Calculated properties

- thallium gallium selenide (TlGaSe2) in I4/mcm: PET-OMAD-S (machine-learned potential) volume 25.3 Å³/atom [measured: volume = 26.01 Å³/atom (diffraction)]
- Ag(111) surface in Fm-3m, 14.4 Å thick layer: DFT (PBE) density of states within about 0.2 eV of the Fermi level 0.292 states/eV per atom
- yttrium aluminum nitride (YAl3N4) in Cm: vdW-DF-C09 volume 12.3 Å³/atom
- SnGe2SiO8 in C2/m, neutral O monovacancy (next to 2 Ge and 1 Si), 36-site supercell, all Δμ = 0 relative to the elemental phases: DFT (PBE) (remark: doubtful: it includes the strain energy of another functional's geometry) formation energy 3.93 eV
- Ga2ScAl3B2N8 in Cm: rev-vdW-DF2 (remark: doubtful: it includes the strain energy of another functional's geometry) formation energy -1.13 eV/atom
- indium aluminum zinc oxide (InAlZnO4) in R3m: MACE-MPA-0+D3(BJ) (machine-learned potential) volume 11.4 Å³/atom
- rock-salt NbC in Fm-3m, (110) surface, 7.9 Å film: DFT (PBE) (remark: doubtful: it includes the strain energy of another functional's geometry) surface energy 3.07 J/m2 [measured: NbC (Fm-3m): mean surface energy = 2.35 J/m²]
- Ga3PAs2 in Pmn21: HSE06@PBE calculated band gap 1.72 eV
- WMoGeSi3 in Amm2, (010) surface, 4.6 Å film: PW91 work function 4.45 eV
- 1T-TaSe2, two-dimensional crystal, layer count 3: PBE+D3(BJ) cleavage energy 0.64 J/m2
- LuAlGa2O6 in Cm: DFT (PBE) (remark: doubtful) hole mass (harmonic mean over directions) 4.828 m_e
- TiSi2O6 in C222, Ti-site Sb, sublattice concentration 1/4: DFT (PBE) calculated widest gap near the Fermi level 1.854 eV, calculated gap between filled and empty levels 0.398 eV
- scandium tantalum germanide (ScTaGe4) in F222, (110) face, 8.9 Å thick layer: RPBE (remark: doubtful: it includes the strain energy of another functional's geometry) surface energy 1.36 J/m2
- tin germanide (SnGe2) in C2/m: DFT (PBEsol) lattice constant a 13.95 Å, lattice constant b 4.217 Å, lattice constant c 5.983 Å, density 5.504 g/cm³, mean distance to the nearest neighbour 2.519 Å, β of the conventional cell 115.1 °
- Ni2GeSi(010) surface in P21/m, 8.4 Å thick layer: DFT-LDA (remark: doubtful: it includes the strain energy of another functional's geometry) surface energy 2.17 J/m2
- monoclinic HfO2: DFT (PBE) (remark: doubtful: it includes the strain energy of another functional's geometry) formation energy -3.62 eV/atom [measured: formation enthalpy = -3.8457 eV/atom (monoclinic, 298 K)]
- Al2PSb in R3m, (11-20) surface, 16.6 Å film: PBE0@PBE electron affinity 3.73 eV
- HfSiO4 in F-43m, (110) surface, 11.6 Å film: HSE06@PBE calculated smallest direct gap 2.640 eV
- Ru-Ni compound RuNi in R-3m: DFT (PBEsol) lattice constant a 2.587 Å, lattice constant c 12.44 Å, density 11.04 g/cm³, mean distance to the nearest neighbour 2.556 Å, shortest distance between two atoms 2.556 Å
- hafnium niobium vanadium carbide (HfNb2VC4) in R3m, neutral vanadium monovacancy, 32-site supercell: DFT (PBE) mean outward shift of the defect site's first shell of neighbours 0.064 Å, largest shift of a host atom 0.085 Å
- sinoite (Si2N2O), Si-site Bi, with 25% bismuth: DFT (PBEsol) net spin moment of the cell 0.996 μB, largest spin moment on one atom 0.209 μB
- La-Bi compound LaBi, (001)-oriented slab, t ≈ 10 Å, outermost La atoms replaced with Lu: DFT (PBE) calculated band gap 0.00 eV
- Ga2Al2SbAs3 in Fmm2: DFT (PBEsol) hole mass (harmonic mean over directions) 0.130 m_e, shear modulus (Hill average) 37.62 GPa, Young's modulus (Hill average) 94.77 GPa, highest zone-centre vibration of the computed cell 357.4 cm⁻¹, energy of mixing from GaAlSb2 and GaAlAs2 in the P-4m2 structure 17.29 meV/atom
- Cs2PtCl3I3(11-20) surface in R3m, 4.0 Å thick layer: SevenNet-l3i5 (machine-learned potential) surface energy 0.04 J/m2